DFT results

[r²SCAN] sodium copper aluminum fluoride NaCuAlF₆ (#163): electron effective mass in the ab plane = 23 m_e
[r²SCAN] intermetallic TiMnFe (#74): average Bader volume of Ti = 11.1 Å3, average Bader volume of Mn = 14.4 Å3, average Bader volume of Fe = 14.9 Å3
[r²SCAN] intermetallic CaScAgSn (#216): unscreened Drude plasma frequency ħω_p = 3.46 eV, lowest volume plasmon energy E_p = 11.75 eV, solar absorptance of an opaque sample = 49 %, visible transmittance T_vis at a film thickness of 10 nm = 35 %, absorptive part ε_2 of the interband dielectric function averaged from 800 to 2500 nm = 23
[r²SCAN] Li3SrP2 (C2/m): formation energy from the elements = -0.96 eV atom⁻¹
[r²SCAN] strontium hafnium niobium oxide Sr₂HfNbO₆ (#123): bulk modulus = 180 GPa
[r2SCAN+rVV10] Na₄BaSi₂Se₆ (#5): elastic stiffness constant C44 = 17.8 GPa, elastic stiffness constant C55 = 21.2 GPa, elastic stiffness constant C66 = 16.0 GPa, elastic stiffness constant C15 = -4.4 GPa, elastic stiffness constant C25 = 5.3 GPa, elastic stiffness constant C35 = -0.1 GPa
[r2SCAN+rVV10] rubidium promethium uranium sulfide Rb₂Pm₂US₆ (#12): V_zz(Rb) = -4.78 ×10²¹ V/m², EFG asymmetry parameter η at the Rb site = 0.15, abs(C_Q) for Rb = 15.4 MHz, Rb NQR frequency ν_NQR (highest line) = 7.74 MHz
[r2SCAN+rVV10] C₆H₆BrFeNO₃S₂ (#14): mean atomic volume = 13.3 Å³ per atom; vs experimental value: volume 14.25 Å³/atom (150 K, diffraction)
[r²SCAN] TaV2P (Cmcm): reflectance at 450 nm = 52 %, reflectance at 550 nm = 53 %, reflectance at 633 nm = 55 %, reflectance at 650 nm = 55 %
[r²SCAN] MgTa2O6 (P321): number of electrons in occupied 5d states per Ta atom = 2.3, band center ε_5d − E_VBM of occupied Ta states = -3.60 eV, number of electrons in occupied 2p states per O atom = 5.0, band center ε_2p − E_VBM of occupied O states = -2.24 eV
[r2SCAN shifted to the HSE06 gap] barium titanium niobium oxide Ba₃TiNb₄O₁₅ (#7): photon energy at which the direct absorption coefficient reaches 1 μm⁻¹ = 4.41 eV, computed absorption onset energy minus bandgap = 0.71 eV, photon energy at which the direct absorption coefficient reaches 10 μm⁻¹ = 4.75 eV, optical absorption coefficient for vertical transitions at a wavelength of 589 nm = 0.00 per μm, limiting efficiency of a 0.5-micrometre-thick solar cell based on the direct absorption spectrum = 0.0 %
[r2SCAN+U+rVV10] beryllium cobalt bromide Be₂CoBr₆ (#15): magnetic moment = 0.00 μB/atom
[r²SCAN] intermetallic Sc₅Zn₃ (#123): ⟨q_Bader⟩(Zn) = -1.64 e
[r²SCAN] SrMg4Ga (Cmcm): d_NN(Mg–Ga) = 2.78 Å, Mg–Mg nearest-neighbor distance = 2.94 Å, d_NN(Sr–Ga) = 3.32 Å
[r2SCAN+rVV10 shifted to the HSE06 gap] Fr2NbBr4Cl2 (I4/mmm): computed absorption onset energy minus bandgap = 0.20 eV, photon energy at which the direct absorption coefficient reaches 10 μm⁻¹ = 3.00 eV, optical absorption coefficient for vertical transitions at a wavelength of 589 nm = 0.085 per μm, limiting efficiency of a 0.5-micrometre-thick solar cell based on the direct absorption spectrum = 4.4 %
[r²SCAN] copper ruthenium oxide CuRuO₄ (#30): Pugh's ratio B/G = 2.32, speed of sound (longitudinal) = 6.90 km s⁻¹, transverse sound velocity = 3.61 km s⁻¹, average sound velocity = 4.04 km s⁻¹, T_D = 559 K, minimum phonon thermal conductivity = 1.7 W/mK